DFT (PBE) gives BaCd2Sb2 (P-3m1, No. 164) an incompressibility of 35 GPa.
PET-OMAD-S (machine-learned potential) predicts that Hg2STe (R3m, No. 160) has an incompressibility of 46 GPa.
DFT (PBE) gives KTlCl2 (P-3m1, No. 164) an incompressibility of 22 GPa.
SevenNet-0 (machine-learned potential) gives SnSiO4 (P21, No. 4) an incompressibility of 20 GPa.
PET-OMat-S (machine-learned potential) gives TiTaCSi (R3m, No. 160) an incompressibility of 173 GPa.
rigid-ion Morse (force field) predicts that Ba2SnO4 (I4/mmm, No. 139) has an incompressibility of 101 GPa.
PET-MAD-S 1.6 (machine-learned potential) gives CdPbBi2 (P-4m2, No. 115) (remark: doubtful: it relaxed to a cell whose proportions differ from the given one's by over 8%) an incompressibility of 34 GPa.
PET-OMAD-S (machine-learned potential) gives Pt8Ge3Si5 (Pm, No. 6) an incompressibility of 176 GPa.
PET-OMat-S (machine-learned potential) gives ThRu2Si2 (I4/mmm) an incompressibility of 162 GPa.
PET-OMAD-S (machine-learned potential) gives B6Al2P7As (P3m1, No. 156) an incompressibility of 126 GPa.
MACE-MPA-0 (machine-learned potential) gives Al2NiAg (R3m) an incompressibility of 103 GPa.
MACE-MPA-0 (machine-learned potential) gives Li2VBiO6 (R3, No. 146) an incompressibility of 72 GPa.
PET-MAD-S 1.6 (machine-learned potential) predicts that PbSrF4 (R-3m) has an incompressibility of 74 GPa.
MACE-MPA-0 (machine-learned potential) predicts that InAlO3 (Pm-3m, No. 221) has an incompressibility of 146 GPa.
SevenNet-l3i5 (machine-learned potential) gives PtNi3GeSi3 (Pm, No. 6) an incompressibility of 154 GPa.
MACE-MPA-0 (machine-learned potential) gives Ba2TiRuO6 (P4/mmm, No. 123) an incompressibility of 163 GPa.
PET-OMat-S (machine-learned potential) gives ZrHfC2 (P4/mmm) an incompressibility of 229 GPa.
MACE-MPA-0 (machine-learned potential) predicts that CoCuAl2 (P4/mmm, No. 123) has an incompressibility of 157 GPa.
PET-OMat-S (machine-learned potential) predicts that Ag2GaAlTe4 (I-4, No. 82) has an incompressibility of 41 GPa.
EAM (force field) predicts that Fe2Co3Ni3 (R-3m) has an incompressibility of 152 GPa.
DFT (PBE) predicts that Sc4YN5 (C2/m, No. 12) has an incompressibility of 186 GPa.
CHGNet 0.3.0 (machine-learned potential) predicts that rhodochrosite (MnCO3) has an incompressibility of 67 GPa. In the lab, it shows a bulk modulus of 114 GPa (rhodochrosite).
DFT (PBEsol) predicts that B2 YAu (Pm-3m) has an incompressibility of 96 GPa.
PET-OMAD-S (machine-learned potential) predicts that K2SeBr6 (Fm-3m, No. 225) has an incompressibility of 14 GPa. When it is measured, the bulk modulus is 16.7 GPa (Brillouin scattering / ultrasonics).
PBE+D3(BJ) predicts that In4Se3S (P3m1) has an incompressibility of 26 GPa.
DFT (PBEsol) gives TiN (Fm-3m, No. 225) (at 9 GPa) an incompressibility of 340 GPa. When TiN (rock-salt, Fm-3m) at ambient pressure is measured, the bulk modulus is 318 GPa.
PET-MAD-S 1.6 (machine-learned potential) predicts that Zr2Nb3N5 (R-3m) has an incompressibility of 232 GPa.
PET-OMat-S (machine-learned potential) gives Li7VO6 (R3, No. 146) an incompressibility of 94 GPa.
GFN1-xTB (tight binding) predicts that InGaAlP3 (P3m1) has an incompressibility of 71 GPa.
GFN1-xTB (tight binding) gives zinc-blende SnGe (at 4 GPa) an incompressibility of 83 GPa.
MACE-MPA-0 (machine-learned potential) predicts that delafossite AgInO2 (R-3m) has an incompressibility of 96 GPa.
DFT (LDA) predicts that Ga2TeS (R-3m) has an incompressibility of 68 GPa.